Simulation summary

YAgO3 [P63cm] / r2SCAN+rVV10 / volume 13.6 Å^3/atom
Sn2Ge3Pb3 [P3m1] / PBE / lowest zone-centre optic mode frequency (negative when imaginary) 20.09 cm-1
ordered Ta0.5Nb0.5P [Imm2], Imm2 order with 33% unlike pairs / PET-OMat-S+D3(BJ) (machine-learned potential) / E_f -1.03 eV/atom
NiFeO3 [R32] / PET-OMat-S (machine-learned potential) (remark: without LO-TO splitting) / highest phonon wavenumber at q = 0 (without LO–TO splitting) 547 cm-1
Co3IrSi8 [Cmmm] / PBEsol / volume 13.2 Å^3/atom
SiTa [I-4m2] / SCAN / average DOS within approximately ±0.2 eV of the Fermi level 0.471 states/eV per atom
MgO2 [Fm-3m] / RPBE / E_f -0.92 eV/atom [lab value: MgO2 (Pa-3): formation enthalpy -148.9 kcal/mol (298 K)]
ordered Zr0.5Ti0.5O2 [R-3m] / MACE-MPA-0 (machine-learned potential) / bulk modulus B 237 GPa [lab value: Zr0.5Ti0.5O2 (columbite-type (alpha-PbO2), disordered cations, Pbcn): bulk modulus 144 GPa (ceramic, 300 K, high-pressure x-ray diffraction)]